Calculated properties

orthorhombic chromium monosulfide (CrS) (Cmcm, orthorhombic) was studied in r2SCAN+rVV10 (remark: the magnetic order is undecided), where its magnetic moment per atom equals 0.00 Bohr magnetons per atom.

Within r2SCAN+D4, triclinic PaXeF9 (P1, triclinic) (species: F2) is found to have a ΔE for F2 release of 1.68 eV per molecule and a first-step weight loss due to F2 release of 7.1 %.

Zn(OH)2 (Pmn21) was studied in r2SCAN+rVV10, where its volume per atom equals 8.5 Å³ per atom. When Zn(OH)2 (P212121) is measured, the volume is 10.72 Å³/atom (298 K, diffraction).

tetragonal Rb2MnClF4 (P4/mmm, tetragonal) was studied in HSE, where its volume per atom equals 25.5 Å³ per atom.

Within r²SCAN, FeNi4 (P63/mmc) is found to have a crystallographic density D_x of 8.97 g/cm³, a decomposition energy (negative if stable) of 98 meV per atom, a cohesive energy of 4.66 eV per atom and an electronic density of states at the Fermi level N(E_F) of 1.06 per eV per atom. As measured, Fe0.2Ni0.8 (alloy, fcc, Fm-3m) has a density of 8.65 g/cm³ (298 K).

monoclinic Li7Lu8AgO16 (Cm, monoclinic) was studied in HSE, where its volume per atom equals 12.0 Å³ per atom.

Na3Li7S5 (I4mm) was studied in r2SCAN+rVV10, where its crystallographic density D_x equals 1.88 g/cm³, its decomposition energy (negative if stable) equals 27 meV per atom and its cohesive energy equals 3.43 eV per atom.

Within HSE, cubic CsCu2As (Fd-3m, cubic) is found to have a calculated bandgap of 2.04 eV.

RbPt2Se3 (R-3m) was studied in HSEsol, where its calculated bandgap equals 1.75 eV.

Within r²SCAN, MnFe3B (Pbcm) is found to have a volume per atom of 10.8 Å³ per atom.

MgMnVO4 (Imma) was studied in r²SCAN, where its crystallographic density D_x equals 4.28 g/cm³, its decomposition energy (negative if stable) equals -3 meV per atom and its cohesive energy equals 5.57 eV per atom.

rock-salt InSb (Fm-3m) was studied in r²SCAN, where its volume per atom equals 28.2 Å³ per atom. As measured, InSb (F-43m) has a volume of 34.12 Å³/atom (diffraction).

monoclinic RbAg2NbS4 (C2, monoclinic) was studied in r2SCAN+rVV10, where its magnetic moment per atom equals 0.00 Bohr magnetons per atom.

Within r2SCAN+rVV10, tetragonal Sr2MgIrO6 (I4/m, tetragonal) is found to have a crystallographic density D_x of 6.67 g/cm³, a decomposition energy (negative if stable) of -77 meV per atom and a cohesive energy of 5.42 eV per atom.

tetragonal La2Ge2Te (I4/mmm, tetragonal) was studied in GGA-PBE, where its calculated bandgap equals 0.00 eV.

Within r²SCAN, cubic Y3PS3 (Pm-3m, cubic) is found to have a B_0 of 83 GPa.

Within r²SCAN, TmMn6Sn6 (P6/mmm) is found to have a heat of formation of -0.18 eV per atom.

triclinic NH4Se2Br3 (P-1, triclinic) was studied in r2SCAN+D4, where its volume per atom equals 20.6 Å³ per atom.

Within r²SCAN, tetragonal CoNiPt2 (P4/mmm, tetragonal) is found to have a maximum on-site magnetic moment of 2.22 Bohr magnetons, a saturation magnetization of 0.83 T, an absolute DOS spin polarization at E_F of 59 % and an energetic preference for ferromagnetism over the lowest-lying alternative ordering of 44 meV per magnetic atom.

trigonal BaMg2MnH8 (P-3m1, trigonal) was studied in r²SCAN, where its maximum on-site magnetic moment equals 0.78 Bohr magnetons, its saturation magnetization equals 0.00 T and its energetic preference for ferromagnetism over the lowest-lying alternative ordering equals -4 meV per magnetic atom.

Within r²SCAN, ReFeP (Pnma) is found to have a volume per atom of 11.6 Å³ per atom.

orthorhombic TlCuZrS3 (Cmcm, orthorhombic) was studied in r2SCAN+rVV10, where its volume per atom equals 21.1 Å³ per atom.

Within r²SCAN, cubic RbCo2O6 (Fd-3m, cubic) is found to have a heat of formation of -0.86 eV per atom.

Within r²SCAN, tetragonal Sc2NiIr5B (I4mm, tetragonal) is found to have a crystallographic density D_x of 14.82 g/cm³, a cohesive energy of 6.83 eV per atom and an electronic density of states at the Fermi level N(E_F) of 0.46 per eV per atom.

Within r2SCAN+U+rVV10, tetragonal V2OBr2 (I4/mmm, tetragonal) is found to have a volume per atom of 20.0 Å³ per atom.

hexagonal SrNi5 (P6/mmm, hexagonal) (wavelength: 633, thickness: 10) was studied in r²SCAN, where its CIE 1976 a,b chroma equals 7, its solar absorption efficiency of a flat surface equals 37 %, its visible light transmission (VLT) at 10 nm film thickness equals 26 %, its width of the photon-energy interval showing hyperbolic behaviour equals 0.00 eV and its absolute reflectance anisotropy between polarizations at 633 nm equals 4 points.

Within r²SCAN, monoclinic NaPbFe2O6 (Pc, monoclinic) is found to have a maximum on-site magnetic moment of 3.63 Bohr magnetons, a saturation magnetization of 0.78 T and an absolute DOS spin polarization at E_F of 73 %.

hexagonal lanthanum monoiodide (LaI) (P63/mmc, hexagonal) was studied in r²SCAN, where its shear modulus μ equals 32 GPa and its elastic modulus equals 77 GPa.

Within r2SCAN+U, rhombohedral Ag3V2F14 (R-3, rhombohedral) (remark: the magnetic order is undecided) is found to have a maximum on-site magnetic moment of 0.22 Bohr magnetons, a saturation magnetization of 0.04 T, an absolute DOS spin polarization at E_F of 100 % and an energetic preference for ferromagnetism over the lowest-lying alternative ordering of 1 meV per magnetic atom.

Within r2SCAN+rVV10, orthorhombic Ba2AuN (Pbcm, orthorhombic) is found to have a crystallographic density D_x of 7.85 g/cm³, a decomposition energy (negative if stable) of 15 meV per atom, a cohesive energy of 3.97 eV per atom and an electronic density of states at the Fermi level N(E_F) of 0.00 per eV per atom.

Within r2SCAN+rVV10, tetragonal NaLaNiO4 (P4/nmm, tetragonal) is found to have a heat of formation of -2.08 eV per atom.

Within GGA-PBE, KMgAlF6 (F-43m) is found to have a magnetic moment per atom of 0.00 Bohr magnetons per atom.